{"compound": "scheelite GdVO4", "lab value": "GdVO4 (I41/amd): volume = 13.86 Å³/atom (293 K, diffraction)", "method": "DFT-r2SCAN", "V/N [Å³ per atom]": 12}